Calculated properties

| formula | space group | case | functional | remark | result | expt. |
|---|---|---|---|---|---|---|
| PbGe3 | Cmcm | - | DFT-PBEsol | - | average volume per atom 27.4 Å3/atom | - |
| zinc blende gallium(III) phosphide | - | - | DFT-PBE | - | average volume per atom 21.3 Å3/atom | volume = 20.24 Å³/atom (diffraction) |
| fcc gold | - | - | PW91 | - | DOS within ~0.2 eV of EF 0.285 states/eV per atom; Fermi-surface average of vF 13.42 10⁵ m/s | - |
| γ-triphosphorus pentanitride(100) slab | Imm2 | d_slab = 5.2 Å | PET-OMat-S (machine-learned potential) | - | surface energy σ 1.73 J/m² | - |
| Sn2Ge5Si | R3m | neutral v_{Si}, periodic cell with 32 atoms | DFT-PBEsol | - | average nearest-neighbor outward relaxation at the defect site -0.320 Å; displacement d_max of the most displaced host atom 0.370 Å | - |
| Rb2CaH4 | - | (001) film, about 15 Å thick, with fluorine in place of the outermost hydrogen | DFT-PBEsol | - | calculated min. direct gap 3.349 eV | - |
| 2H-tungsten diselenide | - | neutral v_{W}, supercell of 24 atoms, under tungsten-rich conditions | rev-vdW-DF2 | doubtful: it includes the strain energy of another functional's geometry | formation energy 4.65 eV | - |
| TiMo3CN3 | P3m1 | - | MACE-MPA-0 (machine-learned potential) | - | average volume per atom 10.1 Å3/atom | - |
| In3PAsSb(010) slab | Cm | d_slab = 6.5 Å | DFT-PBEsol | - | VBM depth below vacuum 4.90 eV | - |
| TiPt3 | Cmmm | ε_biaxial = -0.5%, strain plane (110) | DFT-PBEsol | - | unit-cell parameter a 5.485 Å; cell parameter along the b axis 5.535 Å; lattice parameter c 3.879 Å | - |
| SrMn2P2(11-20) slab | P-3m1 | d_slab = 7.5 Å | DFT-PBEsol | - | work function 3.34 eV | - |
| Cu3TeS3Cl | R3m | neutral v_{Cu}, relative to the pure elements, supercell of 32 atoms | PET-OMat-S (machine-learned potential) | - | formation energy 0.35 eV | - |